Calculated properties

When CsBr2F (space group P4/mmm) is calculated with mTASK, the mean electron effective mass is 0.51 electron masses.
When a Ga dopant on a Ge site in Zr3Nb2Ge3 (space group P63/mcm) (site fraction 1/12) is calculated with r2SCAN+SOC (remark: doubtful: it includes the strain energy of another functional's geometry), the substitution energy is 0.4 eV.
We ran DFT (r2SCAN) on Re substituting for Ag in chalcopyrite AgGaSe2 (space group I-42d) (12.5% Re) and found that its lattice constant a is 5.997 Å, its lattice constant c is 11.07 Å, its mean distance from the doped site to its 4 nearest neighbours is 2.393 Å and its change in volume per atom is 0.039 %.
When Li3PS3O (space group Cm) is calculated with DFT (r2SCAN), the hole mass (harmonic mean over directions) is 1.289 m_e.
When a Hf dopant on a Nb site in cubic BaNbO3 (site fraction 1/8) is calculated with mBEEF, the density of states within about 0.4 eV of the Fermi level is 0.276 states/eV per atom.
When the neutral He interstitial in GeO2 (space group I-42d) (in the germanium-rich limit, using a cell of 24 atoms) is calculated with DFT (PBEsol), the formation energy is 0.3 eV.
When a (11-20) slab of Co4Pd (space group R-3m) (slab thickness = 5.1 Å) is calculated with hybrid DFT (HSE06), the calculated band gap is 0.0 eV.
We ran r2SCAN+SOC on InPd4BiSb2 (space group Imm2) (remark: doubtful: it includes the strain energy of another functional's geometry) and found that its energy of mixing from InPd4Sb3 and InPd4Bi3 in the Imm2 structure is 7.955 meV/atom.
We ran DFT (r2SCAN) on a Ge dopant on an As site (4-fold site) in SrNiAs2 (space group C2/c) (site fraction 1/16) and found that its substitution energy is 0.5 eV.
When CrFe2Al (space group P4/mmm) is calculated with r2SCAN+SOC, the net magnetic moment is 0.3 μB per atom. In experiments on CrFe2Al (Fm-3m), the saturation moment per atom is 0.3952 μB (2 K, SQUID).
We ran WC on an Ag dopant on a Cd site (site 2 of 3) in MgCd7S8 (space group P3m1) (site fraction 1/14) (remark: doubtful) and found that its calculated widest gap near the Fermi level is 0.990 eV.
We ran DFT (PBEsol) on WRuNi2 (space group I-4m2) and found that its lowest optical phonon at the zone centre (negative if imaginary) is 150.4 cm⁻¹.
When FeNiPt5 (space group Imm2) is calculated with EAM (force field), the bulk modulus is 258 GPa.
We ran r2SCAN+rVV10 on a (100) slab of YCoSn (space group Pnma) (slab thickness = 7.2 Å) and found that its surface energy is 1.6 J/m².
We ran HISS on a (100) slab of Ba2TaAs3 (space group Cmcm) (slab thickness = 6.4 Å) (remark: doubtful) and found that its density of states within about 0.2 eV of the Fermi level is 0.380 states/eV per atom.
When a (11-20) slab of Sc2InS (space group R-3m) (slab thickness = 3.5 Å) is calculated with r2SCAN+D3(BJ), the density of states within about 0.2 eV of the Fermi level is 0.959 states/eV per atom.
We ran optPBE-vdW on a (10-10) slab of La3Pt2In3 (space group P-62m) (slab thickness = 6.7 Å) (remark: doubtful: it includes the strain energy of another functional's geometry) and found that its surface energy is 1.1 J/m².
When a neutral Si vacancy (site 4 of 5) in Ru8GeSi7 (space group P4/mmm) (32-atom cell, from the pure elements) is calculated with hybrid DFT (HSE06) (remark: doubtful: it includes the strain energy of another functional's geometry), the formation energy is 1.7 eV.
When a P dopant on an As site in Ga4N3As (space group Pm) (site fraction 1/4) is calculated with DFT (PBEsol), the density of states within about 0.4 eV of the Fermi level is 0.053 states/eV per atom.
When a (110) slab of MnPdGa2 (space group P4/mmm) (slab thickness = 7.9 Å) is calculated with HSE12s, the density of states within about 0.2 eV of the Fermi level is 0.298 states/eV per atom, the spin polarisation near the Fermi level is -14.65 % and the largest spin moment on one atom is 4.213 μB.
We ran DFT (PBEsol) on a (110)-oriented film of RhCu4Al5 (thickness ≈ 9 Å, indexed as {310} in the underlying cubic cell) and found that its density of states within about 0.2 eV of the Fermi level is 0.339 states/eV per atom.
We ran DFT (r2SCAN) on Co11PbSi4 (space group Pm-3m) and found that its net magnetic moment is 1.0 μB per atom.
We ran r2SCAN+rVV10+SOC on a Hf dopant on a Ti site in TiWRu3Co3 (space group P-4m2) (site fraction 1/4) and found that its density of states within about 0.4 eV of the Fermi level is 1.024 states/eV per atom.
When N substituting for O in Al2CO (space group I-42d) (1 in 8) is calculated with SevenNet-0 (machine-learned potential), the substitution energy is 2.6 eV.
We ran rev-vdW-DF2 on a (010) slab of BaAuSbSe3 (space group P21/m) (slab thickness = 8.1 Å) and found that its calculated band gap is 1.1 eV.
We ran hybrid DFT (HSE06) on a (11-20) slab of CoNi2Cu (space group R-3m) (slab thickness = 4.9 Å) (remark: doubtful: the run may have ended in a false, metastable or unconverged electronic or spin state) and found that its net magnetic moment is 1.0 μB per atom.
When a Ge dopant on a Bi site in Mg3Rh3Bi (space group R-3m) (site fraction 1/4) is calculated with DFT (r2SCAN), the density of states within about 0.4 eV of the Fermi level is 0.354 states/eV per atom.
When MgCd2SSe2 (space group Immm) is calculated with DFT (r2SCAN), the formation energy is -0.9 eV per atom.
We ran OFR2 on the (0001) surface of Mg6In8Ga (space group R-3) (12.2 Å film) and found that its work function is 3.9 eV.
When a neutral Cl-on-Ge antisite defect in Y2GeCl2 (space group R-3m) (calculated in a cell of 35 atoms) is calculated with r2SCAN+D3(BJ), the calculated widest gap near the Fermi level is 0.601 eV and the calculated gap between filled and empty levels is 0.000 eV.
When the neutral Li interstitial in TlFeF6 (space group R-3) (calculated in a cell of 32 atoms) is calculated with DFT (PBEsol), the net spin moment of the cell is 19.05 μB and the largest spin moment on one atom is 3.781 μB.
We ran hybrid DFT (HSE06) on the (001) surface of Y2Ge3 (space group Immm) (12.5 Å film) and found that its density of states within about 0.2 eV of the Fermi level is 0.509 states/eV per atom.